PBE predicts that ordered In0.5Al0.5BN2 (Pm, No. 6) ((010) biaxial strain, ε = +1%) (remark: doubtful) has a harmonic mean of the directional hole effective masses of 0.451 m0.
LAK gives Bi2Sb2Se3Te3 (Cm) (remark: doubtful: it includes the strain energy of another functional's geometry) a ΔHf of -0.1 eV atom⁻¹.
PBEsol predicts that FeNi (P4/nmm, No. 129) ((110) biaxial strain, ε = -1%) has a N(E) within ~0.2 eV of EF of 0.919 states/eV per atom, a Fermi-surface average of vF of 3.009 10⁵ m/s, a DOS spin polarization near EF of -39.76 % and a largest on-site spin moment of 2.509 μ_B. In experiments on unstrained FeNi (alloy, Fm-3m), the ordered moment is 2.6 μB (for Fe, neutron diffuse scattering).
PBEsol gives orthorhombic perovskite AlScO3 (+1.5% axial strain in the [001] direction) (remark: doubtful: the differences between the cells may be largely numerical noise or rounding) an average electron effective mass of 2.80 m0.
vdW-DF-cx gives WMoSe4 (P-6m2) (remark: without LO-TO splitting) an ω_max(Γ) of 346 cm-1.
MACE-MPA-0 (machine-learned potential) gives K2TaNbO6 (Pm) a mean atomic volume of 13 Å³/atom.
rigid-ion Morse (force field) gives ordered SrZr0.5Ti0.5O3 (P4/mmm, No. 123) a mean atomic volume of 13 Å³/atom.
PBE gives AlSc2Y3N6 (P3m1, No. 156) a theoretical Eg^dir of 0.994 eV.
PET-OMat-S (machine-learned potential) predicts that ordered Nb0.5Ta0.5Te2 (P-6m2, No. 187) (remark: doubtful: it includes the strain energy of another functional's geometry) has a ΔHf of -0.4 eV atom⁻¹.
PET-OMat-S (machine-learned potential) predicts that wurtzite LiCl has a mean atomic volume of 21 Å³/atom. When LiCl (Fm-3m) is measured, the volume is 17.00 Å³/atom (diffraction).
GFN1-xTB (tight binding) gives ordered In0.5Al0.5P0.5As0.5 (R3m, No. 160) ((0001) biaxial strain, ε = +2%) a lowest zone-center optical phonon frequency (negative if imaginary) of 20.65 cm-1.
PET-OMat-S (machine-learned potential) gives InGaNAs (Pm) a ΔHf of 0.0 eV atom⁻¹.
LDA gives GaB3N2Sb2 (P3m1, No. 156) a mean atomic volume of 12 Å³/atom.
PET-MAD-S 1.6 (machine-learned potential) predicts that VTi2WS8 (Cmm2, No. 35) ((001) biaxial strain, ε = +2.4%) has an E_strained − E_unstrained of 11.99 meV atom⁻¹ and a mean in-plane stress (negative in compression) of 4.127 GPa.
PBEsol predicts that Hf2BiNaO6 (R3, No. 146) has a ΔHf of -2.7 eV atom⁻¹.
LDA gives Ga7Cs (R-3m, No. 166) (+1% axial strain in the [0001] direction) a mean atomic volume of 22 Å³/atom. When unstrained Ga7Cs (R-3m) is measured, the volume is 22.97 Å³/atom (diffraction).
HSE03 gives ZrSiO4 (F-43m, No. 216) a theoretical energy gap of 6.1 eV. In the lab, ZrSiO4 (phase not stated) shows a band gap of 6.5 eV (approximate).
PBE predicts that SiIn (Fm-3m, No. 225) has a mean atomic volume of 22 Å³/atom.
LDA+SOC predicts that MoSi (P2_13, No. 198) has a N(E) within ~0.2 eV of EF of 0.683 states/eV per atom.
MACE-MPA-0 (machine-learned potential) gives a nanosheet of BiSbS3 a lowest zone-center optical phonon frequency (negative if imaginary) of 43.65 cm-1.
r2SCAN predicts that AlFe2O4 (R3m, No. 160) has a theoretical k-mesh bandgap (can be wider than the actual bandgap, values under 0.1 eV given as 0) of 0.00 eV.
SevenNet-l3i5 (machine-learned potential) gives ordered Ca3Sn0.5Ge0.5O (P4/mmm, No. 123) ((001) biaxial strain, ε = +1.2%) a mean atomic volume of 22 Å³/atom.
PBEsol predicts that NiAs-type MnSb (P63/mmc) has a net magnetization of 1.6 μB per atom. Measurements on it find a saturation moment per atom of 1.75 μB (0 K).
r2SCAN predicts that FeLa2LiO6 (R-3, No. 148) ((0001) biaxial strain, ε = +2.4%) has an average electron effective mass of 1.61 m0.
PBE predicts that empressite (AgTe) ((001) biaxial strain, ε = -1.2%) has a cell length a of 19.86 angstrom, a unit cell dimension b of 8.888 angstrom, a c lattice constant of 4.914 angstrom, a density ρ of 7.212 g/cc, an average nearest-neighbor distance of 2.811 angstrom and a shortest Te–neighbor distance in the first coordination shell of 2.792 angstrom. Measurements on AgTe (Pnma) find a = 20.1, b = 8.882, c = 4.614 Å (diffraction, on the paper's own axes). Measurements on unstrained AgTe (empressite, Pnma) find a density of 7.51 g/cm³ (natural massive mineral).
MS2 predicts that SnSrSi2 (P4/mmm, No. 123) (0.5 GPa) has a N(E) within ~0.2 eV of EF of 0.396 states/eV per atom.
PBE+U predicts that brookite TiO2 (Pbca, No. 61) ((010) biaxial strain, ε = +1.6%) has a harmonic mean of the directional hole effective masses of 1.621 m0. As measured, unstrained TiO2 (anatase, I41/amd) has a hole mass of 0.8 m_e (298 K).
r2SCAN gives Ga2Sr (P6/mmm, No. 191) (-4.5% strain along the [1-100] axis, no transverse cell relaxation) (remark: doubtful) an E_strained − E_unstrained of 24.58 meV atom⁻¹.
rigid-ion Morse (force field) gives ordered Ba0.5Ca0.5TiO3 (P4/mmm, No. 123) ((001) biaxial strain, ε = +0.5%) an E_strained − E_unstrained of 0.503 meV atom⁻¹ and a mean in-plane stress (negative in compression) of 1.279 GPa.
rev-vdW-DF2 predicts that WPBr (P-6m2, No. 187) has a N(E) within ~0.2 eV of EF of 0.892 states/eV per atom.
HSEsol predicts that Ti3SrBa2O9 (Pm, No. 6) has a theoretical energy gap of 3.6 eV.
LDA predicts that BaSrPt10 (P6/mmm) has a N(E) within ~0.4 eV of EF of 0.753 states/eV per atom.